First-principles data

At the HSE level, a 2D sheet of ScAsSe$_{2}$Te shows a calculated band gap of 0.58 eV.

At the LAK level, monoclinic BiAuTe$_{2}$O$_{8}$ in P2 (P = 4 GPa) shows a calculated band gap of 0.17 eV.

According to r2SCAN+rVV10, rhombohedral Li$_{4}$Cl$_{3}$Br in R$\bar{3}$m (P = 8 GPa) has a calculated band gap of 6.25 eV.

According to mBJ, rhombohedral GaAl$_{3}$O$_{6}$ in R3 has a calculated band gap of 6.74 eV. In the lab, GaAl3O6 (alloy, R-3c) shows a band gap of 7.88 eV (film, XPS energy-loss onset).

According to GGA-PBE, rhombohedral CuLiCl$_{2}$ in R$\bar{3}$m (P = 9 GPa) has a calculated band gap of 2.46 eV.

According to HSE, PbTiO3 in Amm2 has a calculated band gap of 3.04 eV.

According to vdW-DF-cx, VHfSSe3 in P3m1 (spins alternating (10-10) planes) has a calculated band gap of 0.00 eV.

At the r²SCAN level, monoclinic PbTe$_{3}$S in Cm shows a calculated band gap of 0.00 eV.